Computed values

crystal & symmetry & system & functional & result & lab value \\
\hline
BaNiGe₃ & I4mm & - & SOGGA11 & calculated bandgap energy 0.00 eV & - \\
C₈H₁₀ & P2₁/c & - & HSE06+D3 & V/N 8.7 A^3/atom & volume = 9.18 Å³/atom (160 K, diffraction) \\
Co₂Ag₂Ir₃ & Cm & (001) plane strained biaxially by +1.6% & DFT-r2SCAN & N(E) within ~0.2 eV of EF 0.776 states/eV per atom; near-EF spin polarization -35.50 %; largest local spin magnetic moment μ_spin 2.166 μB & - \\
LiAgAlInS₄ & I4̄ & shear strain of +2.25% between the [001] and [100] directions & DFT-HSE06 & nearest-neighbor distance averaged over all atoms 2.346 Å; shortest Li nearest-neighbour distance 2.431 Å; longest Li–neighbour distance in the first coordination sphere 2.451 Å & - \\